r2SCAN predicts that orthorhombic CuSi2N3 [Cmc21] has a formation energy per atom of -0.86 eV/atom. anisotropic Eliashberg theory in r2SCAN gives orthorhombic Ti4ZnSi2B4 [Cmmm] a superconducting transition temperature from anisotropic Eliashberg theory with the r2SCAN functional of 0.2 K. r2SCAN gives Be2PN3 [Cmc21] a maximum thickness-mode coupling k_t² for longitudinal bulk acoustic waves of 0.1 %, a maximum longitudinal piezoelectric strain coefficient of 0.4 pC/N, an e33,max of 0.15 C m⁻², a largest thin-film transverse piezoelectric coefficient e31,f of 0.21 C m⁻², a largest g33 over all crystal orientations of 5.3 mV m/N and a maximum energy harvesting figure of merit e31,f²/ε of 0.6 GPa. r2SCAN+rVV10 predicts that trigonal Sr2LaY2Se4I2 [P3m1] has a crystallographic density Dx of 5.29 g/cm³, a decomposition energy (negative if stable) of 54 meV atom⁻¹, an atomisation energy per atom of 4.84 eV/atom and a DOS at EF of 0.39 per eV per atom. r2SCAN+U gives hexagonal potassium hexafluoromanganate(IV) a mean atomic volume of 14.3 Å³/atom. HSE06 gives hexagonal BeSe (beryllium selenide) [P63mc] a calculated smallest direct gap of 5.10 eV and a calculated band gap with SOC of 3.73 eV. In experiments on BeSe (F-43m), the band gap is 4.2 eV. In experiments on BeSe (zincblende, F-43m), the smallest direct gap is 5.5 eV (direct gap at zone centre). Boltzmann equation in r2SCAN+rVV10 predicts that monoclinic Cu2Be13Te14 [Pm] (temperature: 300) has an average frequency-normalised phonon broadening at 300 K from r2SCAN including dispersion interactions of 1.3 % and a coherence fraction κC/(κP + κC) at 300 K from r2SCAN BTE calculations of 5.00 %. LDA gives tetragonal Lu4NiN3 [P4mm] a bulk elastic modulus of 165 GPa. r2SCAN predicts that tetragonal TaW2Si6 [I4/mmm] has a net spin moment of 0.00 μ_B/atom. r2SCAN gives Sr3AuSn3 [C2/m] a shear elastic modulus of 27 GPa and a Young's modulus of 67 GPa. HSE06, on the structure from r2SCAN, of the electrons alone, at long wavelengths gives monoclinic NiV2O6 (nickel metavanadate) [P21/c] an optical refractive index of 2.459 and an optical anisotropy Δn of 0.392. AMSET without the carriers' screening of phonons (r2SCAN's bands fitted to HSE06's, with spin-orbit coupling) gives hexagonal CdI [P63/mmc] (temperature: 600, bands: hse06, carriers: holes, doping: 19) an AMSET-calculated hole mobility μh at 600 K of 5 cm²/(V s), a second-best-axis μp at 600 K computed with AMSET of 1 cm²/(V s), a ratio of POP to total scattering rate for holes in the pristine crystal at T = 600 K of 89 %, a Fröhlich scattering rate for holes in the pristine material at 600 K of 426.9 per ps, an AMSET carrier mobility at a p-type doping level of 10¹⁹ cm⁻³ and T = 600 K of 5 cm²/(V s) and an AMSET-predicted p-type electrical conductivity at a carrier density of 10¹⁹ cm⁻³ and T = 600 K of 8 S/cm. r2SCAN gives orthorhombic Al2O3 (alumina) [Cmc21] a high-frequency dielectric constant ε∞ of 2.44, a lowest Γ-point optical vibrational wavenumber of 164 cm^-1 and a max. Gamma-point phonon frequency (incl. LO/TO splitting) of 1162 cm^-1. When Al2O3 (phase not stated) is measured, the electronic permittivity is 3.1. r2SCAN+rVV10, at 300 K with vibrations predicts that rhombohedral graphite (C) [R-3m] has an equilibrium volume at 300 K (r2SCAN + phonons) of 8.87 Å³/atom. In experiments on C (R-3m), the volume is 8.74 Å³/atom (diffraction). HSEsol predicts that wurtzite BeTe [P63mc] has a calculated smallest direct gap of 3.56 eV, a calculated band gap with SOC of 2.46 eV, a crystallographic density Dx of 5.18 g/cm³ and a decomposition energy (negative if stable) of 5 meV atom⁻¹. Experimentally, BeTe (F-43m) has a density of 5.09 g/cm³. Experimentally, BeTe (zinc blende, F-43m) has a smallest direct gap of 4.1 eV (300 K, optical reflection). Experimentally, BeTe (zincblende, F-43m) has a band gap of 2.7 eV. r2SCAN gives monoclinic Tl2CuCdScTe4 [Cm] a crystallographic density Dx of 6.88 g/cm³, a decomposition energy (negative if stable) of 8 meV atom⁻¹ and an atomisation energy per atom of 3.15 eV/atom. r2SCAN gives LiHg2Cd4Ga [I4/mcm] a spectral bandwidth of optical hyperbolicity of 0.00 eV, a C* of 0.0, a CIE 1976 lightness (L*) of 93, an a* of 0.00, a CIELAB yellow-blue coordinate b* of 0.0 and a lowest plasma energy Ep over electric-field directions of 4.94 eV. HSE06 predicts that monoclinic ordered InAs0.6P0.4 [C2] has a calculated Eg of 0.81 eV. In the lab, InAs0.6P0.4 (alloy, F-43m) shows a band gap of 0.79 eV (film, 77 K, photoluminescence). r2SCAN+rVV10 gives In2Al2SnTe4 [C2] (temperature: 300) a lattice thermal conductivity κL in the c direction at 300 K from the phonon BTE with the r2SCAN functional of 3.82 W/m·K. r2SCAN predicts that monoclinic Ca2Ga2TeO8 [C2/m] has a net spin moment of 0.00 μ_B/atom. r2SCAN+rVV10 gives alpha-arsenic telluride [C2/m] (temperature: 300) a largest principal value of the r2SCAN BTE lattice thermal conductivity tensor at 300 K of 2.23 W/m·K, a mean κ_lat at 300 K with no phonon–isotope scattering (r2SCAN phonon BTE) of 1.26 W/m·K, a Γ_4ph/Γ_total of heat-carrying phonons at 300 K (r2SCAN, BTE) of 10.1 %, a phonon mean free path at which the normalized cumulative κL reaches 0.5 (BTE with r2SCAN, T = 300 K) of 10.1 nm, a lattice thermal conductivity along the a axis at 300 K from the Boltzmann transport equation with r2SCAN of 0.59 W/m·K and a κL along b at 300 K (r2SCAN, phonon BTE) of 2.23 W/m·K. Experimentally, it has a thermal conductivity of 0.025 W/(cm K) (300 K, lattice part). r2SCAN gives monoclinic Li5US5 [C2/m] a shear elastic modulus of 22 GPa and a Young's modulus of 56 GPa. r2SCANh, of the electrons alone, at long wavelengths predicts that trigonal BaTaNbO6 [P3] has an optical anisotropy Δn of 0.255 and an optical refractive index of 1.916. r2SCAN, Reuss's bound at 300 K predicts that LaPt3Se4 [Pm-3n] has a r2SCAN Reuss-averaged bulk modulus at 300 K of 105.1 GPa. r2SCAN predicts that a (010) slab of orthorhombic Ta2VIr3Ge3 [Imm2] has a specific surface energy of 2.47 J/m2. phonons alone in r2SCAN, at 300 K predicts that Ca3YPd4 [Im-3m] (spin-orbit: if heavy) has an intrinsic (phonon-limited) resistivity ρe-ph at T = 300 K (r²SCAN plus SOC correction, if any) of 8.45 uOhm cm and an electron mean free path λ at 300 K (r2SCAN, with any SOC correction) of 23.2 nm. DD-RSH-CAM with spin-orbit coupling predicts that AlRhO3 [R3c] has a calculated lowest direct band-to-band transition energy minus band gap in DD-RSH-CAM of 0.12 eV. linear response in r2SCAN gives Li2Y2MgHfZr3N8 [P3m1] an e-ph coupling parameter λ from the r²SCAN meta-GGA of 0.38. r2SCAN gives a (212) slab of tetragonal HfGa2Al [P4/mmm] an electron work function of 4.19 eV. r2SCAN+U gives triclinic Sm7Mo7O30 [P-1] a bulk elastic modulus of 143 GPa. r2SCAN+rVV10 predicts that tetragonal Zn6As2Se3 [I-4m2] has a formation energy per atom of -0.52 eV/atom. r2SCAN predicts that tetragonal AgAuGa2Te4 [I-4] has an ε∞ (r2SCAN) of 12.65.